First-principles data

* Co4Pd3Fe2 (space group C2/m): PET-OMat-S (machine-learned potential) Hill shear modulus 57.38 GPa, Hill-averaged Young's modulus 152.3 GPa, Poisson's ratio (Hill) 0.327, vL (polycrystal) 4.809 km s⁻¹, polycrystalline transverse sound velocity 2.438 km s⁻¹, Debye temperature from elastic constants 348.4 K
* FePt2Ag (space group P4/mmm): r²SCAN+rVV10 (remark: without LO-TO splitting) highest phonon wavenumber at q = 0 (without LO–TO splitting) 247 cm⁻¹
* R-niobium(V) oxide, under biaxial strain of -1.5% in the (100) plane: HSE06 theoretical bandgap energy 3.75 eV; vs lab value: unstrained Nb2O5 (U3O8 type): band gap 3.3 eV
* Sn2NiCu4Ag (space group Pm): BLYP (remark: doubtful: it includes the strain energy of another functional's geometry) formation energy 0.18 eV per atom
* ScLuSe2 (space group P-3m1): r2SCAN V/N 21.4 Å^3/atom
* SrMg2La (space group Fm-3m): PBEsol single-crystal elastic constant C44 29.09 GPa, Poisson's ratio (Hill) 0.242, vL (polycrystal) 3.864 km s⁻¹, polycrystalline transverse sound velocity 2.255 km s⁻¹, Debye temperature from elastic constants 233.6 K
* Cu3Pt2Mo3 (space group R32): r2SCAN single-crystal elastic constant C33 359.7 GPa, single-crystal elastic constant C44 52.27 GPa, Poisson's ratio (Hill) 0.339, vL (polycrystal) 4.894 km s⁻¹, polycrystalline transverse sound velocity 2.417 km s⁻¹, Debye temperature from elastic constants 331.6 K
* BiSnIn (space group Pnma): r2SCAN theoretical bandgap energy 0.00 eV
* La2Ga4Si4ON (space group P4/mmm): r2SCAN near-Fermi-level density of states (DOS, window half-width ≈ 0.4 eV) 0.412 states/eV per atom
* Pt2Mo2NbSi6 (space group Cm): PET-OMat-S (machine-learned potential) V/N 14.6 Å^3/atom
* InSbSSe2 (space group P3m1), uniaxially strained by +1% along [11-20], zero transverse strain: r²SCAN+D3(BJ) onset of the high-absorption region (α ≥ 10/μm) 1.762 eV, reflectivity R(λ = 589 nm) 48.06 %, RI at 589 nm 4.611, 589 nm extinction coefficient 2.007, RI at 193 nm 1.056, 193 nm extinction coefficient 1.622
* Mn4Sr2Si3Ge (space group Amm2), at 6 gigapascals: PBEsol+DMFT theoretical bandgap energy 0.00 eV
* In3BP4 (space group Amm2): B3PW91 theoretical bandgap energy 1.10 eV
* SrRaSTe (space group R3m), with the lattice vectors of BaSrSTe: HSE06 avg. NN distance rNN 3.181 Å, mean distance d_avg of the 6 nearest atoms from the Ra site 3.365 Å
* Al6In4TiHf (space group I-42m): r²SCAN+D3(BJ)-ATM V/N 19.5 Å^3/atom
* MgCoV2 (space group F-43m): PET-OMat-S (machine-learned potential) Hill shear modulus 43.23 GPa, Hill-averaged Young's modulus 116.5 GPa, single-crystal elastic constant C11 194.7 GPa, single-crystal elastic constant C12 93.06 GPa, single-crystal elastic constant C44 38.79 GPa, Poisson's ratio (Hill) 0.347
* triuranium silicide (U3Si) (space group I4/mmm), initial structure: Fmmm: MS-PBEl V/N 18.2 Å^3/atom; vs lab value: U3Si (Pm-3m): volume 20.52 Å³/atom (diffraction)
* TaZr5Ge4 (space group P4/m): PET-OMAD-S (machine-learned potential) bulk modulus 127 GPa
* cubic antiperovskite Ca3GeO (space group Pm-3m), under biaxial strain of +1% in the (001) plane: r2SCAN mass density 3.254 g/cm^3, avg. NN distance rNN 2.561 Å, minimum first-shell distance around O 2.349 Å, distance from O to its farthest first-shell neighbor 2.381 Å, lattice strain Δd/d0 of the (001) planes -0.361 %
* S2I (space group C2/m): r²SCAN+D3(BJ) theoretical bandgap energy 1.07 eV
* GaSc2F9 (space group P-3m1), uniaxial [0001] strain of -2.4%: r2SCAN strain-induced change in total energy 1.952 meV/atom, uniaxial tensile stress (negative in compression) -1.526 GPa
* silver bismuth selenide (AgBiSe2) (space group R3m): HSE06 formation energy -0.22 eV per atom; vs lab value: AgBiSe2 (P-3m1): formation enthalpy -94.1 kJ/mol (298 K, EMF)
* RhNiAgCl6 (space group P-31m): vdW-DF-cx theoretical bandgap energy 0.59 eV
* Bi2MgK2Rb2 (space group R-3m): MACE-MPA-0 (machine-learned potential) bulk modulus 11 GPa
* grattarolaite (Fe3PO7): r2SCAN (remark: not the ground state) magnetic moment per atom 1.36 μB/atom
* BiAuSr (space group P4/nmm): HISS+SOC (remark: doubtful: it includes the strain energy of another functional's geometry) ΔE (vs. P-6m2 phase) 81.01 meV/atom
* Mo3W2Ta3 (space group Imm2), under biaxial strain of -0.5% in the (010) plane: r2SCAN a 3.186 Å, b 4.592 Å, c lattice constant 18.00 Å, mass density 15.11 g/cm^3, avg. NN distance rNN 2.723 Å, minimum first-shell distance around W 2.679 Å
* MgPbS2 (space group I-42d): HSE06 V/N 28.4 Å^3/atom
* NbGeC2 (space group P3m1): revTPSS near-Fermi-level density of states (DOS, window half-width ≈ 0.4 eV) 0.322 states/eV per atom
* Sn2TaSSe5 (space group P3m1): rev-vdW-DF2 V/N 24.2 Å^3/atom
* NiPtTe10 (space group C2/m), +2% biaxial strain in the (001) plane, other dimensions held: HSE06 theoretical bandgap energy 0.00 eV
* Sr2BaPBi (space group P4/mmm): PET-MAD-S 1.6 (machine-learned potential) single-crystal elastic constant C44 14.11 GPa, Poisson's ratio (Hill) 0.201, vL (polycrystal) 3.596 km s⁻¹, polycrystalline transverse sound velocity 2.200 km s⁻¹, Debye temperature from elastic constants 210.4 K